First-principles data

[DFT-r2SCAN] SrZrAsPO8 (Cm): E_form = -2.71 eV atom⁻¹
[DFT-PBEsol] BeH2 (I-42d): E_form = -0.05 eV atom⁻¹; vs measured: BeH2 (phase not stated): formation enthalpy = -4.6 kcal/mol (298.15 K)
[r2SCAN+rVV10+SOC] Ca3SeTe2 (Immm): E_form = -2.03 eV atom⁻¹
[DFT-r2SCAN] NiCu2Sn (Amm2): E_form = -0.02 eV atom⁻¹; vs measured: NiCu2Sn (alloy, Fm-3m): formation enthalpy = -56.39 kJ/mol (298 K, tin solution drop calorimetry)
[PET-OMat-S (machine-learned potential)] Ti2VRh (P4/mmm): E_form = -0.44 eV atom⁻¹
[HSE06+D3(BJ)] VTaCSe2 (P3m1): E_form = -0.83 eV atom⁻¹
[DFT-HSE06] In4Al3As2Sb5 (R3m): E_form = -0.27 eV atom⁻¹
[rVV10] Nb2CdCl6 (C2/m): E_form = -1.26 eV atom⁻¹
[MACE-MPA-0 (machine-learned potential)] IrRuCuAl (F-43m): E_form = -0.25 eV atom⁻¹
[vdW-DF3-opt1] Rh2PtAl3 (P4/mmm) (remark: doubtful: it includes the strain energy of another functional's geometry): E_form = -1.02 eV atom⁻¹
[AM05] YScSe2 (R-3m) (remark: doubtful: it includes the strain energy of another functional's geometry): E_form = -1.76 eV atom⁻¹
[DFT-r2SCAN] Be4Zn4S7Se (P3m1): E_form = -1.03 eV atom⁻¹
[DFT-PBEsol] Ba2Te2SeS3 (Fmm2): E_form = -1.10 eV atom⁻¹
[r2SCAN+D4] AuLaO2 (P63/mmc): E_form = -1.92 eV atom⁻¹
[WC] Ba2CaTa2O8 (R-3m): E_form = -3.08 eV atom⁻¹
[DFT-HSE06] Sr2AuAs (Fm-3m): E_form = -1.01 eV atom⁻¹
[DFT-r2SCAN] BaMgCu2Al2 (P-3m1): E_form = -0.21 eV atom⁻¹
[vdW-DF-cx] YFe2SiP (I4mm) (remark: doubtful: it includes the strain energy of another functional's geometry): E_form = -0.97 eV atom⁻¹
[DFT-r2SCAN] Cu3AsTe4 (I-42m): E_form = -0.07 eV atom⁻¹
[DFT-r2SCAN] yttrium scandate (Pnma): E_form = -3.87 eV atom⁻¹
[DFT-HSE06] Ac4SeS3Te2 (Cm): E_form = -2.27 eV atom⁻¹
[rev-vdW-DF2] Pd7In (I4/mmm) (remark: doubtful: it includes the strain energy of another functional's geometry): E_form = -0.22 eV atom⁻¹
[DFT-r2SCAN] Sn2HfGeP4 (Cm): E_form = -0.10 eV atom⁻¹
[DFT-r2SCAN] Sc4PAsBi2 (P2/m): E_form = -1.23 eV atom⁻¹